Simulation summary

- O2Po [#61], element: O: r²SCAN energy of a vacancy of O in a face 2.72 eV
- Al31As31PoZn [#160]: GGA-PBEsol density 3.86 g/cm³, energy above competing phases 14 meV/atom
- MgRb2S2Se2Sn [#113]: HSE06 theoretical band gap 3.17 eV
- WGa4 [Im-3m]: r²SCAN shear modulus 72 GPa, Young's modulus 176 GPa
- In2Ni3Sr (30-31) [#191], nonmagnetic calculation: r²SCAN surface energy 1.07 J/m2
- Cu4GeSe4 [R3m]: r²SCAN density 5.92 g/cm³, energy above competing phases 88 meV/atom, cohesive energy 3.47 eV/atom, states at Fermi level 0.20 per eV per atom
- KMnS2 [#62]: r2SCANh volume 23.2 Å³/atom
- FeMoSi [#216]: HSE06 theoretical band gap 0.31 eV
- Sr16Bi8AuSc7O48 [P-1], (001) surface: r²SCAN (remark: may be polar) surface energy 1.14 J/m2
- SrTeO4 [Pbcn]: r²SCAN mean surface energy of the equilibrium shape 0.70 J/m², share of the equilibrium shape on its main form of face 38 %, flatness of the equilibrium shape 1.15, elongation of the equilibrium shape 1.02, sphericity of the equilibrium shape 0.92, formation energy of a 5 nm particle -1.875 eV per atom
- BaRuO3 [P-6m2]: r²SCAN density 6.57 g/cm³, energy above competing phases 29 meV/atom, cohesive energy 5.39 eV/atom
- TiSn2O4 [P42/mbc]: HSE06 theoretical least direct gap 1.99 eV, theoretical band gap with spin-orbit coupling 1.95 eV; vs experiment: optical gap = 1.5 eV (roughly, the onset of the photovoltage, at an unstated temperature, by surface photovoltage spectroscopy, on a powder), band gap = 1.5 eV (powder, surface photovoltage spectroscopy)
- Cs2CaHgF6 [Fm-3m]: r2SCAN+rVV10 shear modulus 23 GPa, Young's modulus 61 GPa
- CsRuIr3As4 [Pma2]: r²SCAN bulk modulus 35 GPa
- Ga17Ru6Sc6 [#225]: r²SCAN net magnetic moment 0.00 μB/atom
- TlSc3S5 [P21/m]: r²SCAN theoretical band gap 1.83 eV
- AlCuSe2 (010) [#26]: HSE06, as a correction to r2SCAN+rVV10 ionisation energy by HSE06 5.49 eV, electron affinity by HSE06 at the most stable face 3.41 eV
- BPt24Sc8 [#221]: r²SCAN bulk modulus 218 GPa
- CuO4V [#15], element: O, face: (0 1 1): r2SCAN+U energy of a vacancy of O in a face -1.71 eV
- half-Heusler MnIrSb [F-43m]: r²SCAN formation energy -0.39 eV/atom
- Zr8Ge3Si12P [Pmm2]: r²SCAN density 5.35 g/cm³, energy above competing phases 55 meV/atom, cohesive energy 5.51 eV/atom, states at Fermi level 0.34 per eV per atom
- CsTaWN4 [P-3]: r2SCAN+rVV10 net magnetic moment 0.00 μB/atom
- Sr2BeO3 [Cmce], (010) surface: r2SCAN+rVV10 surface energy 0.87 J/m2
- ZrCuSiAs-type AsLaOZn: evGW0 theoretical band gap 1.77 eV; vs experiment: band gap = 1.5 eV (tetragonal ZrCuSiAs-type, quoted from earlier work)